First-principles data

When the GaSb system at a strain level of −1.2 percent is calculated with VASP (HSE06, coarse mesh), the radiative coefficient B is 2.68 10⁻¹⁰ cm³/s, the log10 of the direct electron Auger coefficient Cn is -31.75 cm⁶/s, the log10 of the direct hole Auger coefficient Cp is -28.10 cm⁶/s and the height of the lowest X or L valley is 0.101 eV.
When Ca₂AlTaO₆ in R3̄ is calculated with r2SCAN, the volume is 11.1 Å³ per atom.
When ZrNbGe in Pnma is calculated with r2SCAN, the density is 7.64 g/cm³, the energy above competing phases is 14 meV/atom, the cohesive energy is 6.10 eV/atom and the states at Fermi level is 0.51 per eV per atom.
We ran r2SCAN on CsMgPO4·6H2O in F-43m and found that its net moment is 0.00 μB per atom.
When the (010) GeS surface in P2₁/c is calculated with band alignment in G0W0 (on r2SCAN's bands), the ionisation energy by G0W0 is 5.90 eV and the electron affinity by G0W0 at the most stable face is 4.05 eV. Experiment gives GeS (Pnma) an electron affinity of 4.11 eV (photoemission ionisation energy minus band gap). Experiment gives GeS (orthorhombic layered, Pnma) an ionisation energy of 5.74 eV (XPS).
We ran PBE on NbSiAs in Cmcm and found that its energy of formation is -0.42 eV per atom.
When tetragonal LaOCl is calculated with r2SCAN, the energy of formation is -3.52 eV per atom. Measurements on LaOCl (P4/nmm) find a formation enthalpy of -1018.8 kJ/mol (tetragonal, 298 K).
We ran r2SCAN on ScRh3B in Pm-3m and found that its energy of formation is -0.80 eV per atom.